DFT results

| formula | symmetry | system | experiment | functional | remark | calculated band gap [eV] |
|---|---|---|---|---|---|---|
| ordered AlP0.5Sb0.5 | #115 | - | - | HSE06@PBE | - | 1.23 |
| MoWO6 | P4mm | -1.2% uniaxial strain along [110] | - | GW (G0W0 from PBE) | doubtful: the cells may differ in a second way, such as a distortion that only some of them made, so their differences needn't come from the stated change | 1.03 |
| Pb2ZrTiO6 | #25 | biaxial ε_∥ = +0.5%, (001) plane | - | LDA+U | - | 2.31 |
| tetragonal ZrOS | P4/nmm | -1.2% biaxial strain in the (110) plane | - | HSE06 | - | 1.64 |
| Pb3Zn2S4Se | #8 | using the Pb3Sn2S4Se cell parameters | - | PBE | - | 0.90 |
| BaPbZr2O6 | #38 | - | - | LDA | - | 3.40 |
| InTl2GaSe4 | P2/m | +1.5% biaxial strain in the (001) plane | - | HSE06 | - | 0.00 |
| LiAuTa2O6 | #146 | - | - | GW (G0W0 from PBE) | - | 2.75 |
| TaWS4 | #187 | biaxial ε_∥ = +1%, (0001) plane | - | PBE | - | 0.00 |
| Ge4N4OS | #8 | +1% [010] uniaxial strain | - | PBE+D3 | - | 2.71 |
| WS2 | #160 | P = 3 GPa | WS2 (3R, R3m) at ambient pressure: optical gap = 2.07 eV | GW (G0W0 from PBE) | - | 1.20 |
| Ce2NbVO8 | #82 | - | - | PBEsol | - | 0.00 |
| Hf2VWMn4 | R-3m | on the lattice of Ti2VWMn4 | - | PBEsol | - | 0.00 |
| ordered Ta0.5Nb0.5S2 | #187 | - | - | rev-vdW-DF2 | - | 0.00 |
| V3Sb2 | #166 | - | band gap = 0 eV (a metal, no gap) | PBE | - | 0.00 |
| Zn3Sb2 | Pn-3m | at 4.5 GPa | - | AM05 | - | 0.00 |